{"compound": "AlPt₂Nb", "space_group": "P4/mmm", "method": "PBEsol", "mean atomic volume [A^3/atom]": 15}
{"compound": "HfTaNi6", "space_group": "P-6m2", "method": "PBEsol", "remark": "without LO-TO splitting", "highest-frequency Γ mode without LO–TO splitting [cm-1]": 270}
{"compound": "Ruddlesden-Popper SnBa₂O₄", "system": "-1% uniaxial strain parallel to [110]", "method": "rigid-ion Morse (force field)", "energy relative to the unstrained structure [meV per atom]": 0.907, "tension-positive uniaxial stress [GPa]": -1.790}
{"compound": "CdNa₂I₄", "space_group": "I-42m", "method": "B3LYP+SOC", "theoretical Eg^dir [eV]": 4.074, "Hill-averaged shear modulus GH [GPa]": 1.92, "modulus of elasticity (Hill average) [GPa]": 5.11, "c11 [GPa]": 6.59, "c12 [GPa]": 3.75, "c13 [GPa]": 4.64}
{"compound": "IrAgSn4", "space_group": "P4/mmm", "method": "HSEsol+SOC", "D(E) averaged from about 0.2 eV below to about 0.2 eV above EF [states/eV per atom]": 0.399}
{"compound": "TlCs₄F₅", "space_group": "I4", "method": "PBEsol", "remark": "without LO-TO splitting", "highest-frequency Γ mode without LO–TO splitting [cm-1]": 211}
{"compound": "W₂Zr₂C₃", "space_group": "Imm2", "system": "fixed Ti₂W₂C₃ cell", "method": "PBEsol", "electron-phonon coupling constant λ": 0.495, "electron mean free path at room temperature [nm]": 4.849}
{"compound": "PInO₃", "space_group": "Cmc2₁", "method": "r²SCAN+D3(BJ)-ATM", "me* [m_e]": 0.49}
{"compound": "Al₂Ir₃Mn", "space_group": "P-3m1", "method": "MACE-MPA-0 (machine-learned potential)", "mean atomic volume [A^3/atom]": 14}
{"compound": "CoW", "space_group": "Pmma", "system": "+0.75% (001) biaxial strain", "method": "r2SCAN", "mean atomic volume [A^3/atom]": 13}
{"compound": "TiAg₂BeS₄", "space_group": "I-42m", "system": "-3% axial strain along [100] at fixed cross-section", "method": "PBEsol", "energy relative to the unstrained structure [meV per atom]": 5.245, "tension-positive uniaxial stress [GPa]": -2.896}
{"compound": "Sn₃PtBa", "space_group": "I4mm", "method": "mBEEF", "formation enthalpy [eV per atom]": -0.8}
{"compound": "ZnCs₄Sb₂", "space_group": "R-3m", "method": "HSE06", "mass density [g/cm3]": 3.685, "average nearest-neighbor distance [Å]": 3.304, "length of lattice vector a [Å]": 6.563, "Cs-site bond distance averaged over the first neighbor shell [Å]": 3.981}
{"compound": "ordered Hg₀.₅Zn₀.₅Se", "space_group": "P-4m2", "method": "TASK", "directionally averaged hole effective mass (harmonic mean) [m_e]": 0.212}
{"compound": "Ta₂ZrC", "space_group": "Cmmm", "system": "+2% biaxial strain parallel to (001), zero out-of-plane strain", "method": "r2SCAN", "D(E) averaged from about 0.2 eV below to about 0.2 eV above EF [states/eV per atom]": 0.590, "average Fermi velocity [10⁵ m/s]": 3.635, "energy relative to the unstrained structure [meV per atom]": 18.62, "avg. in-plane stress (+ = tension) [GPa]": 8.709}
{"compound": "PbTe", "space_group": "P6₃/mmc", "system": "-0.8% uniaxial strain parallel to [11-20]", "method": "GAM", "mean atomic volume [A^3/atom]": 39, "measured": "unstrained PbTe (Fm-3m): volume 33.36 Å³/atom (120 K, diffraction)"}